rock-salt SeSn by r2SCAN+SOC => calculated VBM–CBM gap 0.19 eV; vs experiment: SeSn (orthorhombic Pnma layered): band gap 0.86 eV (300 K, earlier reports)